Calculated properties

With DFT (PBEsol), we obtain for WTiRh6 in P-6m2 a formation energy of -0.48 eV per atom.
With WC, we obtain for Ca2Co4B4ON in Cmmm (remark: doubtful: it includes the strain energy of another functional's geometry) a formation energy of -0.86 eV per atom.
With rVV10, we obtain for LaIBr2 in Cmc21 a formation energy of -2.20 eV per atom.
Calculations on H₂NNa in P-42₁m, #113 with DFT-LDA yield a formation energy of -0.67 eV per atom. When H2NNa (Fddd) is measured, the formation enthalpy is -124 kJ/mol (at 298 K, from a table of selected values).
Calculations on AsCdP in I2₁2₁2₁, #24 with SCAN (remark: doubtful: it includes the strain energy of another functional's geometry) yield a formation energy of -0.12 eV per atom.
Calculations on Ca₂F₂GeTe₂ in P-4m2, #115 with hybrid DFT (HSE06) yield a formation energy of -2.15 eV per atom.
Calculations on CuPSr in P-6m2, #187 with PET-OMAD-S (machine-learned potential) yield a formation energy of -0.83 eV per atom.
Calculations on Sc₃Zr in Cmmm, #65 with PET-OMat-S (machine-learned potential) yield a formation energy of 0.04 eV per atom.
Calculations on NZr₂ in R-3m, #166 with PET-OMAD-S (machine-learned potential) yield a formation energy of -1.36 eV per atom.
With DFT (PBEsol), we obtain for RuTi₂V₂ in R-3m, #166 a formation energy of -0.20 eV per atom.
With rMS-RPBEl, we obtain for N₂TaZr in P-62m, #189 a formation energy of -1.06 eV per atom.
Calculations on HfInZn in P4/nmm, #129 with PET-MAD-S 1.6 (machine-learned potential) yield a formation energy of -0.06 eV per atom.
Calculations on AlGaTa₆ in Pm-3, #200 with DFT (PBEsol) yield a formation energy of -0.11 eV per atom.
Calculations on CaMgTi4O8 in Amm2 with DFT (PBEsol) yield a formation energy of -2.99 eV per atom.
Calculations on BSTa in R-3m, #166 with vdW-DF2 (remark: doubtful: it includes the strain energy of another functional's geometry) yield a formation energy of -0.87 eV per atom.
Calculations on RbRhSe₂ in R3m, #160 with vdW-DF2 yield a formation energy of -0.79 eV per atom.
With DFT (PBEsol), we obtain for Al₂AuNiTi₂ in P-6m2, #187 a formation energy of -0.50 eV per atom.
Calculations on Ac₂H₄S₂Sr in I4/mmm, #139 with PBEsol+D3(BJ)+SOC yield a formation energy of -1.25 eV per atom.
Calculations on GeKMg₃P₄Rb in P2, #3 with rSCAN (remark: doubtful: it includes the strain energy of another functional's geometry) yield a formation energy of -0.64 eV per atom.
Calculations on Cd₃Pt₂Sr in P6/mmm, #191 with BEEF-vdW yield a formation energy of -0.45 eV per atom.
With DFT-LDA, we obtain for Ga₅Hf₂Zn in Cmmm, #65 a formation energy of -0.37 eV per atom.
Calculations on NiS₆Ta₂ in P4₂/mnm, #136 with DFT (PBEsol) yield a formation energy of -0.74 eV per atom.
With vdW-DF, we obtain for P₂SiSn in I-42d, #122 a formation energy of 0.03 eV per atom.
Calculations on K2CaHfS4 in P2/m with hybrid DFT (HSE06) yield a formation energy of -1.80 eV per atom.